Pt2Sn5 (space group R-3m) by DFT-r2SCAN => atomic volume 23.8 Å³ per atom
trigonal S8 Se2 Sn4 Ta1 (space group P3m1) by r2SCAN+rVV10 => atomic volume 22.9 Å³ per atom
BaPbTi2O6 (space group Amm2), +1.6% uniaxial strain along [010] by SCAN => atomic volume 12.8 Å³ per atom
antiferrodistortive strontium titanium oxide, (001)-plane biaxial strain: -1% by DFT (LDA) => atomic volume 11.4 Å³ per atom [measured: unstrained SrTiO3 (I4/mcm): volume = 11.84 Å³/atom (diffraction)]
SrMnNiSi2 (space group C2) by DFT-PBEsol => atomic volume 16.4 Å³ per atom
PbMg2SeTe2 (space group P3m1), at 2 GPa by PET-OMAD-S (machine-learned potential) => atomic volume 32.6 Å³ per atom
fcc argon, at p = 6 GPa by r2SCAN+D3(BJ) (remark: doubtful) => atomic volume 24.2 Å³ per atom
tetragonal Au4 Pt1 Zn4 (space group I4/mmm) by DFT-r2SCAN => atomic volume 15.7 Å³ per atom
cubic W (wolfram) (space group Pm-3n) by EAM (force field) => atomic volume 15.2 Å³ per atom [measured: volume = 16.42 Å³/atom (diffraction)]
hexagonal As1 Cu1 Nb6 P1 (space group P-6), (0001)-plane biaxial strain: +2.4% by DFT-PBEsol => atomic volume 16.5 Å³ per atom
trigonal Bi1 Ga1 H1 Rb1 (space group P3m1) by HSEsol => atomic volume 26.8 Å³ per atom
orthorhombic P4 Pd1 Sn3 (space group Amm2) by DFT-PBEsol => atomic volume 24.0 Å³ per atom
chalcopyrite magnesium silicon arsenide (space group I-42d), (100)-plane biaxial strain: -4.5% by optB86b-vdW => atomic volume 22.6 Å³ per atom
β-Al2TiO5 (space group Cmcm), +1% uniaxial strain along [001] by MACE-MPA-0 (machine-learned potential) => atomic volume 10.5 Å³ per atom
Fe6Co2MnNi (space group P4mm), P4mm order with 14% unlike pairs by MEAM (force field) => atomic volume 11.7 Å³ per atom
AgZnCdTlS4 (space group Ama2) by PET-OMat-S+D3(BJ) (machine-learned potential) => atomic volume 23.7 Å³ per atom
rhombohedral In3 La4 (space group R-3) by DFT-r2SCAN => atomic volume 31.4 Å³ per atom
rhombohedral C3 Ge5 Si7 Ta1 (space group R3m) by DFT-r2SCAN => atomic volume 17.2 Å³ per atom
rhombohedral Pb2 S1 Te1 (space group R3m), (0001)-plane biaxial strain: -1% by SevenNet-l3i5 (machine-learned potential) => atomic volume 30.8 Å³ per atom
tetragonal Si1 V2 (space group I4/mmm) by rSCAN => atomic volume 12.9 Å³ per atom
chalcopyrite copper aluminium ditelluride, -1.5% axial strain in the [001] direction by DFT-HSE06 => atomic volume 27.6 Å³ per atom
trigonal Hf2 Pt2 S3 Se5 (space group P3m1) by rev-vdW-DF2 => atomic volume 22.3 Å³ per atom
orthorhombic Rb2 Sb2 Sn1 (space group Ibam) by SevenNet-0+D3(BJ) (machine-learned potential) => atomic volume 41.8 Å³ per atom
hexagonal LiS (dilithium disulfide) (space group P63/mmc) by r2SCAN+D3(BJ) => atomic volume 16.0 Å³ per atom
orthorhombic In2W3O12 (indium(III) tungstate) (space group Pbcn), (001)-plane biaxial strain: +1.5% by PET-OMAD-S (machine-learned potential) => atomic volume 19.4 Å³ per atom [measured: unstrained In2W3O12 (Pbcn): volume = 18.38 Å³/atom (diffraction)]
triclinic C10H12Cl2AgN4O2 (space group P-1) by rVV10 => atomic volume 10.4 Å³ per atom
tetragonal Pb2 S1 Se1 (space group P4/nmm) by r2SCAN+rVV10 => atomic volume 27.7 Å³ per atom
trigonal Hg2 S1 Se3 Zn2 (space group P3m1), (0001)-plane biaxial strain: +1.6% by DFT-HSE06 => atomic volume 25.9 Å³ per atom
monoclinic Ag2 S4 Si1 Zn1 (space group Pc), +1.5% axial strain in the [010] direction by DFT-PBEsol => atomic volume 20.3 Å³ per atom
cubic Ag1 Eu1 Pt4 (space group F-43m) by PBEsol+U (remark: not the ground state) => atomic volume 17.8 Å³ per atom
orthorhombic Hg3 Se2 Te1 (space group Cmc21), -2% axial strain in the [001] direction by GAM => atomic volume 34.7 Å³ per atom
monoclinic Co4 Ni1 Pt3 (space group Cm) by MACE-MPA-0 (machine-learned potential) => atomic volume 13.0 Å³ per atom